With DFT-r2SCAN, we obtain for Mg2SnSe4 in Fd-3m (+1.6% biaxial strain in the (001) plane) (remark: doubtful: the gap is so narrow that the bands may be crossed or inverted) a theoretical Eg (direct) of 0.017 eV.
With TASK, we obtain for CH4N2Se in No. 26 (at 1 GPa) a theoretical Eg (direct) of 3.860 eV.
With DFT-HSE06, we obtain for C5Cl3MnO5Sn in P21/c (-1% biaxial strain in the (001) plane) a theoretical Eg (direct) of 4.698 eV.
Calculations on TiSnPtS6 in P3m1 (-1.6% biaxial strain in the (0001) plane) with ωB97X yield a theoretical Eg (direct) of 5.700 eV.
With HSE06+D3(BJ), we obtain for SbNSe in No. 14 (+2% biaxial strain in the (001) plane) a theoretical Eg (direct) of 1.827 eV.
Calculations on Ag2CdSnTe4 in No. 121 (-2% uniaxial strain along [001]) with DFT-HSE06 yield a theoretical Eg (direct) of 0.576 eV and a median optical transition energy of 3.762 eV.
With DFT (LDA), we obtain for Sc2O3 in Pbca a theoretical Eg (direct) of 3.856 eV. When Sc2O3 (Ia-3) is measured, the band gap is 6.0 eV (approximate).
With DD-PBE0, we obtain for Ag3TlZrS4 in No. 215 (+0.5% biaxial strain in the (001) plane) a theoretical Eg (direct) of 3.663 eV.
Calculations on C9H9ClN2O2 in No. 2 (+0.8% biaxial strain in the (001) plane) with HSE06+D3(BJ) yield a theoretical Eg (direct) of 3.571 eV, a hole eff. mass (directional harmonic avg.) of 2.962 mₑ, a strain energy of 0.056 meV per atom and a mean in-plane normal stress in the tension-positive convention of 0.125 GPa.
Calculations on krypton (Kr) in No. 194 with DFT (LDA) yield a theoretical Eg (direct) of 6.789 eV. When Kr (Fm-3m) is measured, the band gap is 11.59 eV.
With DSH, we obtain for ordered CaSe0.25Te0.75 in No. 65 a theoretical Eg (direct) of 2.618 eV.
With HSE06+D3(BJ), we obtain for ZrTeHI in No. 160 a theoretical Eg (direct) of 2.434 eV and a hole eff. mass (directional harmonic avg.) of 0.539 mₑ.
Calculations on elemental chlorine (Cl) in No. 64 with evGW0@r2SCAN yield a theoretical Eg (direct) of 5.890 eV.
Calculations on ordered YSc1.5Ga0.5N3 in No. 6 with evGW@r2SCAN yield a theoretical Eg (direct) of 1.235 eV.
With B3LYP, we obtain for ordered In0.5AlGa0.5AsBi in No. 8 a theoretical Eg (direct) of 0.398 eV.
With DFT-HSE06, we obtain for FeC4O4 in Ibam (+2% uniaxial strain along [100]) a theoretical Eg (direct) of 3.111 eV.